DFT results

Fe2CoNiPt2 (space group Amm2) was studied in r²SCAN, where its magnetic moment per atom equals 1.59 μ_B/atom.
A sheet of VSe2 (space group R3m) (2 monolayers) was studied in LDA+SOC, where its magnetic moment per atom equals 0.27 μ_B/atom.
NbNiSi2(100) surface (space group P4/nmm) (7.1 Å slab) was studied in TM, where its magnetic moment per atom equals 0.00 μ_B/atom.
Within r2SCAN+D3(BJ), a sheet of VSnS4 (space group Pmn2_1) (1-layer-thick film) is found to have a magnetic moment per atom of 0.17 μ_B/atom.
CsReCl6(11-20) surface (space group R-3) (9.3 Å slab) was studied in HSE06, where its magnetic moment per atom equals 0.25 μ_B/atom.
When FeNi2 (alloy, Fm-3m) is measured, the saturation moment per atom is 1.444 μB (2 K, SQUID). FeNi2 (space group I4/mmm) was studied in PBEsol, where its magnetic moment per atom equals 1.27 μ_B/atom.
CsFe2Sb2 (space group I4/mmm) was studied in AM05 (remark: doubtful: the cells may differ in a second way, such as a distortion that only some of them made, so their differences needn't come from the stated change), where its magnetic moment per atom equals 0.74 μ_B/atom.
When UPdIn (P-62m) is measured, the saturation moment per atom is 0.05 μB (Fe2P type, polycrystal, 4.2 K, spontaneous moment). Within optB88-vdW, UPdIn (space group P-62m) is found to have a magnetic moment per atom of 0.78 μ_B/atom.
The (110) surface of Hf2ZrCo3 (space group P4/mmm) (8.8 Å film) was studied in r²SCAN (remark: doubtful), where its magnetic moment per atom equals 0.25 μ_B/atom.
Within HISS, HfV2O6(110) surface (space group C2/m) (6.5 Å slab) is found to have a magnetic moment per atom of 0.22 μ_B/atom.
Measurements on Mn2VAl (Fm-3m) find a saturation moment per atom of 0.455 μB (L2_1). Within PBEsol, Heusler Mn2VAl (remark: doubtful) is found to have a magnetic moment per atom of 0.49 μ_B/atom.
The (11-20) surface of CrZrCN (space group R3m) (6.3 Å film) was studied in HSE06 (remark: not the ground state), where its magnetic moment per atom equals 0.52 μ_B/atom.
Within PBEsol, Sr3Mn2NiO9 (space group P-3m1) is found to have a magnetic moment per atom of 0.40 μ_B/atom.
Within r²SCAN, Ir2Ni3 (space group R-3m) (remark: doubtful: two programs disagree under PBEsol) is found to have a magnetic moment per atom of 0.74 μ_B/atom.
Within LDA, AgCrSnSe4 (space group Imma) is found to have a magnetic moment per atom of 0.42 μ_B/atom.
Within PBEsol, CoNi2Pd4Sb (space group P4/mmm) is found to have a magnetic moment per atom of 0.45 μ_B/atom.
Within r²SCAN, the (11-20) surface of BaMnWO6 (space group P312) (7.6 Å film) is found to have a magnetic moment per atom of 0.33 μ_B/atom.
VRuIrGa (space group F-43m) was studied in vdW-DF-cx, where its magnetic moment per atom equals 0.24 μ_B/atom.
Pu2Pt(001) surface (space group Pnma) (13.8 Å slab) was studied in PBEsol, where its magnetic moment per atom equals 3.87 μ_B/atom.
Within LDA, Np2Pd2In (space group P4/mbm) (remark: not the ground state) is found to have a magnetic moment per atom of 1.52 μ_B/atom.
Within r²SCAN, MnAuZn2(100) surface (space group I-4m2) (6.0 Å slab) is found to have a magnetic moment per atom of 1.10 μ_B/atom.
Within WC, the (11-20) surface of NiAgCu5 (space group R3m) (6.5 Å film) is found to have a magnetic moment per atom of 0.06 μ_B/atom.
A sheet of Mg2VI6 (space group P-31m) (1-layer-thick film) was studied in rVV10, where its magnetic moment per atom equals 0.33 μ_B/atom.
Within mTASK, TiTaO4 (space group P2_1/c) is found to have a magnetic moment per atom of 0.17 μ_B/atom.
Ru3Pt2Ni(010) surface (space group Cm) (5.4 Å slab) was studied in PBEsol (remark: doubtful), where its magnetic moment per atom equals 0.00 μ_B/atom.
CuTa2O6 (space group P-1) was studied in HSE06, where its magnetic moment per atom equals 0.11 μ_B/atom.
Within HSE06, Ho2O3 (space group P-3m1) (remark: not the ground state) is found to have a magnetic moment per atom of 1.60 μ_B/atom.
Within r²SCAN, CrIr2Rh(100) surface (space group I4/mmm) (5.7 Å slab) is found to have a magnetic moment per atom of 0.56 μ_B/atom.
Fe2Ni7(0001) surface (space group P-31m) (12.0 Å slab) was studied in HSE06 (remark: doubtful: the cells may be in different spin or electronic states, so their differences needn't come from the stated change), where its magnetic moment per atom equals 1.34 μ_B/atom.
Within r²SCAN, Cs2NaMnH6(11-20) surface (space group P-3m1) (9.3 Å slab) is found to have a magnetic moment per atom of 0.20 μ_B/atom.
Li2UN2(11-20) surface (space group P-3m1) (5.2 Å slab) was studied in r²SCAN, where its magnetic moment per atom equals 0.13 μ_B/atom.
The (11-20) surface of BaMnP2S8 (space group P-3) (8.7 Å film) was studied in r²SCAN (remark: doubtful), where its magnetic moment per atom equals 0.31 μ_B/atom.